Simulation summary

crystal  symmetry  case  theory  remark  result  measured
CoHgF5  P21/c  -  r2SCAN  -  largest single-site spin moment (m_max) 3.190 μB  -
γ-GeTe  -  -  LDA  -  calculated electronic band gap 0.47 eV  GeTe (distorted rock salt, R3m): band gap = 0.6 eV
cubic ZrCs2I6  -  -1.6% biaxial strain in the (001) plane  PET-OMAD-S (machine-learned potential)  -  strain energy per atom 1.395 meV/atom; average in-plane stress (tensile positive) -0.341 GPa  -
B2NAs  P-4m2  +1% biaxial strain in the (110) plane  LDA  -  average volume per atom 9.4 Å³/atom  -
Os2ThSi2  I4/mmm  +1.5% uniaxial strain along [001]  r2SCAN  -  density of states N(E) averaged over approximately E_F ± 0.2 eV 0.506 states/eV per atom; strain energy per atom 2.795 meV/atom; σ (uniaxial, tension positive) 3.187 GPa  -
Rb4Au7Sn2  R-3m  +0.75% uniaxial strain along [0001]  r2SCAN+D3(BJ)  -  calculated electronic band gap 0.00 eV  -
IrSbTe  Pca21  -  SCAN  -  electron effective mass 0.64 mₑ  -
Sn2Na  Fmmm  -  LAK  -  density of states N(E) averaged over approximately E_F ± 0.2 eV 0.400 states/eV per atom; mean Fermi velocity ⟨v_F⟩ 9.936 10⁵ m/s  -
thortveitite-type Mg2As2O7  -  -  PBE+D3(BJ)  -  electron effective mass 0.40 mₑ  -
AlInO3  P63/mmc  +1% biaxial strain in the (0001) plane  PBEsol  -  out-of-plane strain normal to (0001) -0.881 %  -
Tl3NbSe4  I-43m  -1% biaxial strain in the (110) plane  PBE  -  average volume per atom 32.2 Å³/atom  -
Pt2Fe3Re3  Amm2  -  PBEsol  -  density of states N(E) averaged over approximately E_F ± 0.2 eV 0.807 states/eV per atom; spin polarization P close to the Fermi level 46.55 %; largest single-site spin moment (m_max) 1.716 μB  -
Al3Ru3Ti2  P-4m2  -  r2SCAN  -  density of states N(E) averaged over approximately E_F ± 0.2 eV 0.455 states/eV per atom  -
InCuC2O6  R-3  at 4.5 GPa  r2SCAN  -  calculated electronic band gap 0.70 eV  -
MoBaS4  I41/a  -  AM05  doubtful: the result may have an error that comes from the set-up or the analysis  electron effective mass 1.53 mₑ  -
Y2O3  R-3c  -2.4% biaxial strain in the (11-20) plane, other dimensions held  WC  -  calculated minimum direct band gap 4.576 eV  unstrained Y2O3 (bixbyite, Ia-3): band gap = 5.5 eV
Pb3SnTi2O9  P4mm  -  HSE06  -  calculated minimum direct band gap 3.486 eV  -
Pd5Ag9  P3m1  -  PET-OMAD-S (machine-learned potential)  -  enthalpy of formation 0.00 eV atom⁻¹  -
CuLi2TeS3I  Cm  +1% biaxial strain in the (010) plane  GLLB-SC  -  calculated electronic band gap 2.25 eV  -
Sn2PbBaO6  P4/mmm  +1.6% biaxial strain in the (001) plane, other dimensions held  PBE  -  calculated electronic band gap 0.35 eV  -
W7Mo  C2/m  +0.8% uniaxial strain along [010]  EAM (force field)  -  strain energy per atom 1.237 meV/atom; σ (uniaxial, tension positive) 3.135 GPa  -
PbCo4Mn4Si3  Pm  -  PBE  -  largest single-site spin moment (m_max) 3.100 μB  -
TiNbAlC  P-3m1  +2.4% uniaxial strain along [0001]  PET-OMAD-S (machine-learned potential)  -  average volume per atom 14.2 Å³/atom  -
In2Al5BN8  P3m1  -  PBE  -  harmonic mean of the directional hole effective masses 0.745 mₑ  -